Simulation summary

Formula & Space group & Method & Result & experiment \\
\hline
Ba8HfSn7O24 & I4/mmm & r²SCAN & volume 14.2 Å^3/atom & - \\
Ba2CdTe3 & Pnma & r²SCAN & electronic contribution to the dielectric constant from r2SCAN 6.48 & - \\
MgCrO4 & C2/m & r²SCAN & volume 12.3 Å^3/atom & volume = 12.47 Å³/atom (diffraction) \\
Cs12ScIr3F28 & Immm & r²SCAN & E$_{form}$ -2.73 eV per atom & - \\